Simulation summary

PBEsol gives NiPtMnFe₃ in P4mm (remark: doubtful) an electronic density of states near the Fermi level (within about 0.2 eV) of 0.871 states/eV per atom, a spin polarization near the Fermi level of -3.56 % and a maximum local spin moment of 2.624 μB.
PBE predicts that Sn₈ZnNi in C222 (+0.75% (100) biaxial strain) has a largest Zn–ligand distance in the first coordination shell of 2.923 Å and a strain perpendicular to the (100) plane of -0.565 %.
PBEsol predicts that NiPd₂TiSi₄ in Pm has a mass per unit volume of 6.350 g/cm3, a mean nearest-neighbour (NN) spacing of 2.405 Å, a length of lattice vector a of 8.275 Å, a b of 3.288 Å, a lattice constant c of 8.361 Å and a β (conventional cell) of 97.04 degrees.
PBEsol gives CrHfCN in R3m (remark: not the ground state) a V/N of 10.2 A^3/atom.
CHGNet 0.3.0 (machine-learned potential) gives HfGeO₄ in R3̄m a lowest Γ-point phonon frequency excluding acoustic modes (imaginary reported as negative) of 20.22 cm-1.
PET-OMAD-S (machine-learned potential) predicts that GeSi₂O₆ in C2 (-0.75% uniaxial deformation along [001]) has a V/N of 13.0 A^3/atom.
GLLB-SC gives Mo₄SSe₇ in P3m1 (-1.5% (0001) biaxial strain) an average electron effective mass of 0.54 mₑ.
PET-MAD-S 1.6 (machine-learned potential) predicts that Ge5Si3 in P3m1 (+1% biaxial strain in the (0001) plane) has a lowest Γ-point phonon frequency excluding acoustic modes (imaginary reported as negative) of 58.32 cm-1.
PBE gives Al₃AuCo in P3m1 (-2% uniaxial deformation along [0001]) an electronic density of states near the Fermi level (within about 0.2 eV) of 0.238 states/eV per atom.
PBE gives a two-dimensional structure of Sb₂Se₂Te (both in-plane lattice constants changed by +3%) a mean nearest-neighbour (NN) spacing of 2.955 Å, a geometric thickness (center to center of the outermost atoms) of 6.786 Å, a shortest bond length from Te to its first coordination sphere of 3.012 Å and a largest Te–ligand distance in the first coordination shell of 3.012 Å.
As measured, unstrained NaBiO3 (R-3) has a band gap of 2.6 eV. HSE06 gives NaBiO3 in R3c (on the lattice of NaNbO3) a calculated band gap E_g of 1.96 eV.
rev-vdW-DF2 predicts that PdN₆H₁₂O₄ in C2/m (remark: doubtful: the cells may be in different spin or electronic states, so their differences needn't come from the stated change) has an electronic density of states near the Fermi level (within about 0.4 eV) of 0.248 states/eV per atom.
PBE predicts that Zn3SiO5 in P4/nmm (+1% biaxial strain in the (001) plane) (remark: doubtful) has a hole effective mass m_h* harmonically averaged over directions of 1.490 mₑ.
PBE+D3(BJ) predicts that AlB₃N₄ in Imm2 has an average electron effective mass of 0.67 mₑ.
When W (Im-3m) is measured, the density is 19.25 g/cm³ (bcc, 293 K, X-ray diffraction) and a = 3.16 Å (bcc, pyrolytic deposit). PBE predicts that W has a mass per unit volume of 18.95 g/cm3, a mean nearest-neighbour (NN) spacing of 2.756 Å, a length of lattice vector a of 3.182 Å and a mean distance d_avg of the 8 nearest atoms from the W site of 2.756 Å.
PBEsol gives GeSi₃O₈ in Pmmm (P = 5 GPa) an average electron effective mass of 0.44 mₑ.